Ag2CdSiS4 (Pmn2_1, orthorhombic), Hg_Cd defect, site fraction 1/4 / HSE06 / calculated widest gap in the density of states around EF 2.039 eV / calculated energy gap between occupied and unoccupied states 2.039 eV; vs lab value: undoped Ag2CdSiS4 (Pmn21): band gap = 2.56 eV (powder, diffuse reflectance)
Cu2CdSnSTe3 (Cm) / AK13 / calculated widest gap in the density of states around EF 0.838 eV / calculated energy gap between occupied and unoccupied states 0.400 eV